DFT (PBE) gives BaMnS3 (P63/mmc, #194) (spins alternating (0001) planes) a maximum site-projected spin moment of 2.723 Bohr magnetons and an energy referenced to the solution from a ferromagnetic initial guess of -65.56 meV per Mn atom.
rev-vdW-DF2 gives Ge4SSe3 (Pm) (+2% biaxial strain in the (001) plane, other dimensions held) an average electron effective mass of 0.25 mₑ.
PBE0@PBE gives CsRbClI (P4mm, #99) (-3.6% biaxial strain in the (001) plane) a theoretical band gap of 5.85 eV.
DFT (PBE) gives GeSi2 (Imm2) a theoretical band gap of 0.54 eV.
DFT (PBEsol) gives In3GaTe2Se2 (F222) (-2% uniaxial strain along [001]) a theoretical band gap of 0.00 eV.
DFT (PBE) predicts that RbAu4In2 (I4/mcm, #140) has a V/N of 24.8 A^3/atom. Experimentally, it has a volume of 23.06 Å³/atom (293 K, diffraction).
PET-OMat-S (machine-learned potential) gives Ta3C2Si (P63/mmc, #194) (-1% biaxial strain in the (0001) plane) a strain-induced change in total energy of 3.086 meV atom⁻¹ and a mean biaxial stress (tension positive) of -3.921 GPa.
PET-OMat-S (machine-learned potential) gives KNi2In9 (P6/mmm) (+2% biaxial strain in the (11-20) plane, other dimensions held) a strain-induced change in total energy of 4.974 meV atom⁻¹ and a mean biaxial stress (tension positive) of 1.526 GPa.
DFT (PBEsol) gives α-magnesium bismuthide (P-3m1, #164) a V/N of 27.5 A^3/atom.
MACE-MPA-0 (machine-learned potential) gives KMgBiH6 (P3m1, #156) a softest optical mode frequency at q = 0 (negative if unstable) of -313.2 cm-1.
DFT (LDA) gives Cs2PbSnI6 (Pmc21, #26) a B_0 of 18 GPa.
DFT (PBE) predicts that Mn3PdNi4 (Cmmm, #65) has a maximum site-projected spin moment of 3.538 Bohr magnetons.